Simulation summary

In4GaPAs4 (I-4m2) by AM05 => atomic volume 27.1 A^3/atom
Ti2Cd (I4/mmm) by GGA-PBE => atomic volume 18.5 A^3/atom; vs measured: volume = 18.36 Å³/atom (diffraction)
InGaAs2 (P3m1) by PBE+D3(BJ) => atomic volume 25.7 A^3/atom
AlInN2 (P2/m) by GGA-PBEsol => atomic volume 10.5 A^3/atom